Simulation summary

Task: estimate the MACE-MPA-0 (machine-learned potential) result for rhombohedral HgB$_{2}$ZrO$_{6}$ in R$\bar{3}$, #148.
Answer: elastic modulus C$_{44}$ 12.30 GPa, Poisson's ratio (Hill) 0.387, aggregate compressional wave velocity V$_{P}$ 5.072 km/s, polycrystalline transverse sound velocity 2.178 km/s and Debye temperature from elastic constants 321.3 K

Task: estimate the MACE-MPA-0 (machine-learned potential) result for tetragonal Ta$_{5}$Nb$_{2}$Ru$_{7}$ in P4/mmm, #123.
Answer: elastic modulus C$_{44}$ 42.10 GPa

Task: estimate the PET-MAD-S 1.6 (machine-learned potential) result for rhombohedral Pb$_{2}$Si$_{3}$CGe$_{4}$ in R3m, #160.
Answer: elastic modulus C$_{44}$ 25.60 GPa, Poisson's ratio (Hill) 0.360, aggregate compressional wave velocity V$_{P}$ 3.858 km/s, polycrystalline transverse sound velocity 1.805 km/s and Debye temperature from elastic constants 213.4 K

Q: What does PBE+D3 give for tetragonal NaLaPI in P4/mmm, #123?
A: The elastic modulus C$_{44}$ is 15.64 GPa, the Poisson's ratio (Hill) is 0.256, the aggregate compressional wave velocity V$_{P}$ is 4.305 km/s, the polycrystalline transverse sound velocity is 2.465 km/s and the Debye temperature from elastic constants is 264.0 K.

Task: estimate the SevenNet-0 (machine-learned potential) result for hexagonal TiNiSi in P$\bar{6}$2m, #189.
Answer: elastic modulus C$_{44}$ 59.78 GPa

Task: estimate the PET-OMat-S (machine-learned potential) result for trigonal NbSiC$_{2}$ in P3m1, #156.
Answer: elastic modulus C$_{44}$ 24.09 GPa, Poisson's ratio (Hill) 0.357, aggregate compressional wave velocity V$_{P}$ 7.407 km/s, polycrystalline transverse sound velocity 3.495 km/s and Debye temperature from elastic constants 505.3 K

Q: What does PET-OMat-S (machine-learned potential) give for tetragonal Tl$_{2}$Te$_{5}$ in I4/m, #87?
A: The elastic modulus C$_{44}$ is 9.23 GPa, the Poisson's ratio (Hill) is 0.249, the aggregate compressional wave velocity V$_{P}$ is 2.181 km/s, the polycrystalline transverse sound velocity is 1.261 km/s and the Debye temperature from elastic constants is 124.5 K.

Q: What does MACE-MPA-0 (machine-learned potential) give for GaLu2ScSe6 in P-6m2?
A: The elastic modulus C$_{44}$ is 28.31 GPa, the Poisson's ratio (Hill) is 0.350, the aggregate compressional wave velocity V$_{P}$ is 3.764 km/s, the polycrystalline transverse sound velocity is 1.807 km/s and the Debye temperature from elastic constants is 202.3 K.

Q: What does MACE-MPA-0 (machine-learned potential) give for rhombohedral Fe$_{2}$Co$_{4}$SbSi in R$\bar{3}$m, #166?
A: The elastic modulus C$_{44}$ is 56.94 GPa, the Poisson's ratio (Hill) is 0.356, the aggregate compressional wave velocity V$_{P}$ is 5.810 km/s, the polycrystalline transverse sound velocity is 2.746 km/s and the Debye temperature from elastic constants is 400.4 K.

Q: What does PET-OMAD-S (machine-learned potential) give for CdSnPBi in R3m?
A: The elastic modulus C$_{44}$ is 5.36 GPa, the Poisson's ratio (Hill) is 0.359, the aggregate compressional wave velocity V$_{P}$ is 2.966 km/s, the polycrystalline transverse sound velocity is 1.390 km/s and the Debye temperature from elastic constants is 148.9 K.

Task: estimate the PET-OMAD-S+D3(BJ) (machine-learned potential) result for tetragonal ScGaAl$_{2}$N$_{4}$ in P$\bar{4}$2m, #111.
Answer: elastic modulus C$_{44}$ 98.34 GPa, Poisson's ratio (Hill) 0.322, aggregate compressional wave velocity V$_{P}$ 8.292 km/s, polycrystalline transverse sound velocity 4.251 km/s and Debye temperature from elastic constants 630.2 K

Q: What does MACE-MPA-0 (machine-learned potential) give for InGa4N4Sb in R3m?
A: The elastic modulus C$_{44}$ is 0.74 GPa and the Poisson's ratio (Hill) is 0.359.

Task: estimate the optB88-vdW result for SiGe in R3 (remark: doubtful).
Answer: elastic modulus C$_{44}$ 53.13 GPa, Poisson's ratio (Hill) 0.174, calculated Vickers hardness (empirical relation) 8.070 GPa, aggregate compressional wave velocity V$_{P}$ 5.720 km/s, polycrystalline transverse sound velocity 3.593 km/s and Debye temperature from elastic constants 432.4 K

Task: estimate the rev-vdW-DF2 result for Pd.
Answer: elastic modulus C$_{44}$ 72.78 GPa, Poisson's ratio (Hill) 0.376, aggregate compressional wave velocity V$_{P}$ 4.613 km/s, polycrystalline transverse sound velocity 2.057 km/s and Debye temperature from elastic constants 279.3 K
As measured, it has a C44 of 71.73 GPa (fcc, single crystal, 300 K, adiabatic), a Poisson's ratio of 0.39 (fcc, 298 K, annealed), a longitudinal speed of sound of 4540 m/s (fcc, 293 K), a transverse speed of sound of 1.958 km/s (298 K, quasi-isotropic) and a Debye temperature of 274 K (compiled low-temperature limit).

Task: estimate the PET-OMAD-S (machine-learned potential) result for Pb4SSe2Te in P3m1.
Answer: elastic modulus C$_{44}$ 9.43 GPa, Poisson's ratio (Hill) 0.371, aggregate compressional wave velocity V$_{P}$ 2.704 km/s, polycrystalline transverse sound velocity 1.223 km/s and Debye temperature from elastic constants 124.3 K

Q: What does PBE give for CsCl-type RhAl?
A: The elastic modulus C$_{44}$ is 108.9 GPa, the Poisson's ratio (Hill) is 0.299, the aggregate compressional wave velocity V$_{P}$ is 6.306 km/s, the polycrystalline transverse sound velocity is 3.377 km/s and the Debye temperature from elastic constants is 471.1 K.

Q: What does SevenNet-0 (machine-learned potential) give for tetragonal Ta$_{2}$WRu$_{9}$ in P4/mmm, #123?
A: The elastic modulus C$_{44}$ is 45.81 GPa.

Q: What does SevenNet-l3i5 (machine-learned potential) give for rhombohedral Mg$_{3}$Zn$_{2}$S$_{3}$Se$_{2}$ in R3m, #160?
A: The elastic modulus C$_{44}$ is 14.69 GPa, the Poisson's ratio (Hill) is 0.350, the aggregate compressional wave velocity V$_{P}$ is 4.963 km/s, the polycrystalline transverse sound velocity is 2.381 km/s and the Debye temperature from elastic constants is 278.7 K.

Q: What does MACE-MPA-0 (machine-learned potential) give for LaYGa2O6 in P4/mmm?
A: The elastic modulus C$_{44}$ is 93.61 GPa.

Q: What does MACE-MPA-0+D3(BJ) (machine-learned potential) give for trigonal In$_{2}$GaAl$_{3}$N$_{6}$ in P31m, #157?
A: The elastic modulus C$_{44}$ is 72.44 GPa.

Q: What does PBE+D3(BJ) give for rhombohedral Sb in R$\bar{3}$m, #166 (initial space group R$\bar{3}$m)?
A: The elastic modulus C$_{44}$ is 45.26 GPa, the Poisson's ratio (Hill) is 0.225, the aggregate compressional wave velocity V$_{P}$ is 3.540 km/s, the polycrystalline transverse sound velocity is 2.109 km/s and the Debye temperature from elastic constants is 224.2 K.
Experiment gives Sb (R-3m) a C44 of 39.3 GPa (single crystal, 295 K), a Poisson's ratio of 0.33 (rhombohedral, polycrystal, derived from measured elastic moduli), a longitudinal speed of sound of 3.14 km/s (298 K), a transverse speed of sound of 1800 m/s (295 K) and a Debye temperature of 211 K (rhombohedral).

Q: What does PBE+D3(BJ) give for trigonal Al$_{2}$AsBi in P3m1, #156 (remark: doubtful)?
A: The elastic modulus C$_{44}$ is 22.62 GPa, the Poisson's ratio (Hill) is 0.284, the aggregate compressional wave velocity V$_{P}$ is 4.184 km/s, the polycrystalline transverse sound velocity is 2.298 km/s and the Debye temperature from elastic constants is 253.2 K.

Task: estimate the SevenNet-0+D3(BJ) (machine-learned potential) result for Y2InGaO6 in P-6m2.
Answer: elastic modulus C$_{44}$ 72.63 GPa

Q: What does PBE give for face-centered cubic Ru?
A: The elastic modulus C$_{44}$ is 251.8 GPa, the Poisson's ratio (Hill) is 0.242, the aggregate compressional wave velocity V$_{P}$ is 6.818 km/s, the polycrystalline transverse sound velocity is 3.976 km/s and the Debye temperature from elastic constants is 547.1 K.
Measurements on Ru (P63/mmc) find a longitudinal speed of sound of 6.75 km/s (single crystal) and a transverse speed of sound of 3668 m/s, or 3.668 km/s (polycrystal, 293 K). Measurements on Ru (hcp, P63/mmc) find a Poisson's ratio of 0.25. Measurements on Ru (hexagonal, P63/mmc) find a Debye temperature of 600 K.

Task: estimate the PET-MAD-S 1.6 (machine-learned potential) result for Sc2CS in R3m.
Answer: elastic modulus C$_{44}$ 9.88 GPa, Poisson's ratio (Hill) 0.388, aggregate compressional wave velocity V$_{P}$ 6.138 km/s, polycrystalline transverse sound velocity 2.631 km/s and Debye temperature from elastic constants 325.9 K

Q: What does MACE-MPA-0 (machine-learned potential) give for hexagonal InScO$_{2}$ in P6$_{3}$/mmc, #194?
A: The elastic modulus C$_{44}$ is 29.81 GPa.

Task: estimate the PET-OMat-S (machine-learned potential) result for Zr2FeCu3 in R-3m.
Answer: elastic modulus C$_{44}$ 56.08 GPa, Poisson's ratio (Hill) 0.344, aggregate compressional wave velocity V$_{P}$ 4.739 km/s, polycrystalline transverse sound velocity 2.314 km/s and Debye temperature from elastic constants 315.3 K

Q: What does MACE-MPA-0 (machine-learned potential) give for tetragonal Zr$_{2}$HfCN$_{2}$ in I4/mmm, #139?
A: The elastic modulus C$_{44}$ is 144.8 GPa.

Q: What does AM05 give for trigonal Te in P3$_{2}$21, #154?
A: The elastic modulus C$_{44}$ is 40.73 GPa, the Poisson's ratio (Hill) is 0.225, the aggregate compressional wave velocity V$_{P}$ is 3.019 km/s, the polycrystalline transverse sound velocity is 1.798 km/s and the Debye temperature from elastic constants is 184.1 K.
In experiments on it, the C44 is 30.94 GPa (trigonal, single crystal, 298 K), the Poisson's ratio is 0.33 (hexagonal), the longitudinal speed of sound is 2610 m/s (hexagonal, 293 K), the transverse speed of sound is 1.41 km/s (polycrystal, 98% dense, ultrasonic pulse-echo) and the Debye temperature is 153 K (low temperature limit).

Q: What does PET-OMAD-S (machine-learned potential) give for tetragonal Cs$_{2}$LiAlI$_{6}$ in P4/mmm, #123?
A: The elastic modulus C$_{44}$ is 0.38 GPa.

Task: estimate the PET-OMAD-S+D3(BJ) (machine-learned potential) result for InN.
Answer: elastic modulus C$_{44}$ 43.03 GPa, Poisson's ratio (Hill) 0.344, calculated Vickers hardness (empirical relation) 7.313 GPa, aggregate compressional wave velocity V$_{P}$ 5.380 km/s, polycrystalline transverse sound velocity 2.626 km/s and Debye temperature from elastic constants 354.3 K
Measurements on it find a Vickers hardness of 11.2 GPa and a Debye temperature of 660 K (wurtzite, calorimetric, calorimetry). Measurements on InN (P63mc) find a C44 of 55 GPa (film, grazing-incidence inelastic x-ray scattering).

Q: What does PBEsol give for body-centered cubic Ta?
A: The elastic modulus C$_{44}$ is 83.61 GPa, the Poisson's ratio (Hill) is 0.344, the aggregate compressional wave velocity V$_{P}$ is 4.247 km/s, the polycrystalline transverse sound velocity is 2.074 km/s and the Debye temperature from elastic constants is 266.2 K.
Measurements on it find a C44 of 81.8 GPa (bcc, single crystal, 300 K, adiabatic), a Poisson's ratio of 0.35 (bcc, soft annealed), a longitudinal speed of sound of 4.158 km/s (cubic, 0 K), a transverse speed of sound of 2 km/s (293 K) and a Debye temperature of 240 K (bcc).